| Compound | Space group | Case | Functional | Magnetization M [μB/atom] | lab value |
|---|---|---|---|---|---|
| FePt | R-3m | - | DFT (PBE) | 1.6 | FePt (P4/mmm): saturation moment per atom 1.7 μB (magnetization) |
| C14 ScFe2 | P63/mmc | constrained to the TaFe2 lattice | DFT (PBE) | 0.8 | unstrained ScFe2 (P63/mmc): net moment 0.967 μB/atom (at 4.2 K, by magnetometry) |